Calculated properties

## cubic As1 In2 P1 [F-43m]
GFN1-xTB (tight binding) results
shear modulus (Hill average): 19.04 GPa
Young's modulus (Hill average): 51.63 GPa
highest zone-centre vibration of the computed cell: 326.5 cm⁻¹
energy relative to the R3m order: 0.040 meV/atom
Poisson's ratio (Hill average): 0.356
Vickers hardness (empirical estimate): 2.875 GPa

## cubic Ca2 Mn1 O6 Ti1 [Fm-3m]
SevenNet-0 (machine-learned potential) results
remark: not the ground state
shear modulus (Hill average): 81.61 GPa
Young's modulus (Hill average): 206.9 GPa
elastic constant C11: 261.4 GPa
elastic constant C12: 91.59 GPa
elastic constant C44: 79.48 GPa
Poisson's ratio (Hill average): 0.267

## rhombohedral As1 Cu1 Te2 [R-3m]
SevenNet-0 (machine-learned potential) results
shear modulus (Hill average): 21.98 GPa
Young's modulus (Hill average): 59.38 GPa
elastic constant C11: 92.55 GPa
elastic constant C12: 46.64 GPa
elastic constant C13: 56.39 GPa
elastic constant C33: 93.52 GPa

## hexagonal Cd1 O3 Zn2 [P6_3mc]
MACE-MPA-0 (machine-learned potential) results
shear modulus (Hill average): 29.64 GPa
Young's modulus (Hill average): 81.64 GPa
elastic constant C11: 148.7 GPa
elastic constant C12: 86.99 GPa
elastic constant C13: 85.59 GPa
elastic constant C33: 187.9 GPa

## orthorhombic Ga1 Mg1 O4 Sc1 [Imma]
MACE-MPA-0 (machine-learned potential) results
shear modulus (Hill average): 71.40 GPa
Young's modulus (Hill average): 185.7 GPa
Poisson's ratio (Hill average): 0.300
longitudinal speed of sound in a polycrystal: 7.741 km/s
transverse speed of sound in a polycrystal: 4.135 km/s
elastic Debye temperature: 608.7 K

## tetragonal Co2 Ir1 Ta1 [P4/mmm]
PET-OMat-S (machine-learned potential) results
shear modulus (Hill average): 154.8 GPa
Young's modulus (Hill average): 386.8 GPa
elastic constant C11: 417.1 GPa
elastic constant C12: 223.5 GPa
elastic constant C13: 162.9 GPa
elastic constant C33: 390.8 GPa

## cubic WO3
GGA-PBE results
shear modulus (Hill average): 127.1 GPa
Young's modulus (Hill average): 322.7 GPa
energy relative to the P4/ncc structure: 31.57 meV/atom
Poisson's ratio (Hill average): 0.269
longitudinal speed of sound in a polycrystal: 7.653 km/s

## brucite H2MgO2 [P-3m1]
rVV10 results
shear modulus (Hill average): 41.77 GPa
Young's modulus (Hill average): 101.1 GPa
elastic constant C11: 164.8 GPa
elastic constant C12: 47.58 GPa
elastic constant C13: 17.15 GPa
expt.: shear modulus 35.8 GPa (Brillouin elastic constants), C11 156.7 GPa (brucite, trigonal, single crystal, 300 K, Brillouin scattering), C12 44.4 GPa (brucite (CdI2-type, trigonal), single crystal, 300 K, Brillouin spectroscopy), C13 12 GPa (brucite, trigonal, single crystal, 300 K, Brillouin scattering)